Computed values

With EDIP (force field), we obtain for Si [Ia3̄] (+2% (001) biaxial strain) a V/N of 18.8 Å³/atom. In experiments on unstrained Si (Ia-3), the volume is 18.26 Å³/atom (diffraction).
With MACE-MPA-0+D3(BJ) (machine-learned potential), we obtain for As₂Ga₃Sb [Imm2] (-1% (100) biaxial strain) a V/N of 24.3 Å³/atom.
Calculations on R-Nb₂O₅ (uniaxial strain ε = +0.5% along [010]) with SevenNet-l3i5 (machine-learned potential) yield a V/N of 14.7 Å³/atom. In the lab, unstrained Nb2O5 (C2/m) shows a volume of 14.64 Å³/atom (diffraction).
With PBEsol, we obtain for ilmenite MgO₃Sn a V/N of 11.3 Å³/atom.
Calculations on Ga2InP3 [P3m1] (-0.75% biaxial strain in the (0001) plane) with GFN1-xTB (tight binding) yield a V/N of 23.2 Å³/atom.
Calculations on ZrTiSe4 [P21/m] with MACE-MPA-0+D3(BJ) (machine-learned potential) yield a V/N of 21.3 Å³/atom. As measured, ZrTiSe4 (P2/m) has a volume of 23.13 Å³/atom (diffraction).
With EDIP (force field), we obtain for 2H-SiC [P63mc] (+0.75% biaxial strain in the (0001) plane) a V/N of 10.5 Å³/atom. In experiments on unstrained SiC (P63mc), the volume is 10.34 Å³/atom (diffraction).
With LDA, we obtain for HfIrO₈Ru₂ [C2/m] a V/N of 10.7 Å³/atom.
With PBEsol, we obtain for Os [P63/mmc] a V/N of 13.9 Å³/atom. Measurements on Os (P63/mmc) find a volume of 13.98 Å³/atom (diffraction).
With PBEsol, we obtain for 211 MAX phase AlCV₂ (+2% (0001) biaxial strain) a V/N of 12.1 Å³/atom.
With PET-OMat-S (machine-learned potential), we obtain for Pb2RuNbO6 [P4/mmm] (at 1.5 GPa) a V/N of 13.1 Å³/atom.
Calculations on AlGaNP [Pmm2] with PET-OMAD-S (machine-learned potential) yield a V/N of 15.1 Å³/atom.
Calculations on In₃Na₃P₂ [Pmmm] with PBEsol yield a V/N of 30.2 Å³/atom.
Calculations on Ge₆Ti₂W [C222] (-1.5% (001) biaxial strain) with r²SCAN yield a V/N of 15.1 Å³/atom.
With PET-OMAD-S (machine-learned potential), we obtain for Mg₂SSe [P3m1] (at a pressure of 1 GPa) a V/N of 23.8 Å³/atom.
Calculations on Hg₅Se₂Te₃ [Cm] with r²SCAN yield a V/N of 33.1 Å³/atom.